Calculations on NbPt3Se6Te2 (P3m1) with r2SCAN+rVV10 (remark: doubtful: it includes the strain energy of another functional's geometry) yield a formation enthalpy of -0.52 eV/atom.
With PBEsol, we obtain for GaAl3P2As2 (Cmm2) a calculated band gap of 1.14 eV.
Calculations on AuZn5 (P2_1/m) (under biaxial strain of -2.25% in the (010) plane) with r2SCAN yield a unit-cell parameter a of 3.729 Å, a lattice parameter b of 8.188 Å, a unit cell dimension c of 5.800 Å, a calculated density of 9.881 g/cm3, a mean nearest-neighbour distance of 2.592 Å and a shortest bond length from Zn to its first coordination sphere of 2.555 Å.
Calculations on LiZn2ScO4 (I-4) with PBEsol yield a mean atomic volume of 11.9 Å³/atom.
With r2SCAN+D3(BJ), we obtain for C6H4BCl3N2Se (C2/m) (under an applied pressure of 1.5 GPa) a largest C–ligand distance in the first coordination shell of 1.440 Å and a volumetric strain of -8.891 %.
With SevenNet-l3i5 (machine-learned potential), we obtain for V3Mo3Sb2 (R32) a bulk modulus B of 189 GPa.
With PBEsol, we obtain for CoPt7 (Fm-3m) (under biaxial strain of -1% in the (001) plane) a calculated density of 20.44 g/cm3, a mean nearest-neighbour distance of 2.715 Å, a shortest bond length from Pt to its first coordination sphere of 2.715 Å, a largest Pt–ligand distance in the first coordination shell of 2.745 Å and a lattice strain Δd/d_0 of the (001) planes of 1.202 %.
Calculations on FeAlGe (I4mm) with RPA@PBEsol (remark: doubtful: it includes the strain energy of another functional's geometry) yield a formation enthalpy of -0.13 eV/atom.
Calculations on Ni3CuAl2 (P3m1) (+1.2% biaxial strain in the (11-20) plane) with EAM (force field) (remark: doubtful: it relaxed to a cell whose proportions differ from the given one's by over 8%) yield a mean atomic volume of 13.0 Å³/atom.
With SevenNet-0 (machine-learned potential), we obtain for Mn3Si (Pm-3n) (under an applied pressure of 4 GPa) a mean atomic volume of 10.8 Å³/atom. Experimentally, Mn3Si (Fm-3m) at ambient pressure has a volume of 11.67 Å³/atom (diffraction).
Calculations on Sr2GeO2Se2 (C2/m) with LDA (remark: doubtful) yield an electron band mass of 0.22 m₀.
With r2SCAN, we obtain for C3S2 (Cmce) (remark: doubtful: it includes the strain energy of another functional's geometry) a formation enthalpy of 0.55 eV/atom.
Calculations on Cd2Hg2STe3 (P3m1) (under biaxial strain of -1% in the (0001) plane) with r2SCAN+D4+SOC yield a mean atomic volume of 31.9 Å³/atom.
Calculations on CrPtGa (P3m1) with MS2 (remark: doubtful: it includes the strain energy of another functional's geometry) yield a formation enthalpy of -0.24 eV/atom.
With DD-RSH-CAM, we obtain for C6H6In2F2O4 (P-1) (at 1 GPa) a calculated direct gap E_g,dir of 5.844 eV.
With PBEsol, we obtain for M-type YTaO4 a calculated band gap of 3.95 eV. Measurements on YTaO4 (C2/c) find an optical gap of 5.0 eV (single crystal, absorption edge from Tauc plots of polarized transmittance).
Calculations on C4Si (R3m) (under uniaxial strain of +2.4% in the [0001] direction) with PBEsol yield an electron band mass of 0.42 m₀.
With PBEsol, we obtain for Ga5In2P4Sb3 (R3m) a mean atomic volume of 25.1 Å³/atom.
Calculations on Pb2ZnReO6 (I4/m) with r2SCAN yield a density of states within about 0.2 eV of the Fermi energy of 0.287 states/eV per atom, a spin polarization P close to the Fermi level of 98.36 % and a largest on-site spin moment of 0.850 μB.
With MACE-MPA-0 (machine-learned potential), we obtain for BaCaZnBi2 (Cmc2_1) a bulk modulus B of 30 GPa.
Calculations on SrCd2H6 (C2/m) with r2SCAN yield a mean atomic volume of 16.3 Å³/atom.
Calculations on TiB (Pnma) with r2SCAN+SOC yield a calculated band gap of 0.00 eV. In experiments on it, the band gap is 0 eV (a metal, no gap).
Calculations on WCrCo (Imma) with PET-OMat-S (machine-learned potential) yield a formation enthalpy of 0.00 eV/atom.
With r2SCAN, we obtain for Cu2HfSSe2 (C2/m) (under uniaxial strain of -2.4% in the [010] direction) a total energy per atom referenced to zero strain of 3.900 meV atom⁻¹ and a σ (uniaxial, tension positive) of -2.531 GPa.
With r2SCAN, we obtain for CsCd4N2As (P4/mmm) a calculated density of 6.286 g/cm3, a mean nearest-neighbour distance of 2.565 Å, a unit-cell parameter a of 4.205 Å, a unit cell dimension c of 10.24 Å and an avg. NN distance at the Cd site (2 neighbors) of 2.331 Å.
Calculations on PbMgSSe (R-3m) (R3m order with 12% unlike pairs) with HSE06 yield an energy relative to the ordered R-3m structure of 3.968 meV atom⁻¹.
With PET-OMat-S+D3(BJ) (machine-learned potential), we obtain for InGaPSb (P222_1) a mean atomic volume of 27.1 Å³/atom.
With r2SCAN, we obtain for PuAl3 (R-3m) (remark: not the ground state) a net spin moment of 1.31 μ_B/atom.
Calculations on Mo8Cr (I4/mmm) (under biaxial strain of +2% in the (001) plane) with r2SCAN yield a lattice strain Δd/d_0 of the (001) planes of -1.208 %.
With PBEsol+DMFT, we obtain for MnIr2Al3 (P4/mmm) (under biaxial strain of -3.6% in the (110) plane) a largest long-lived d-shell local moment in the paramagnetic state of 1.425 μB, a highest instantaneous on-site magnetic moment of the d electrons of 2.241 μB and a quasiparticle mass renormalization of 2.687.
With r2SCAN, we obtain for Ag2CrSe2F (Pmmn) (treated as non-magnetic) a unit-cell parameter a of 3.305 Å, a lattice parameter b of 4.686 Å, a unit cell dimension c of 13.46 Å, a calculated density of 7.083 g/cm3 and a mean nearest-neighbour distance of 2.434 Å.
With SevenNet-l3i5 (machine-learned potential), we obtain for In7AlN8 (Cm) (under an applied pressure of 8 GPa) a mean atomic volume of 14.5 Å³/atom.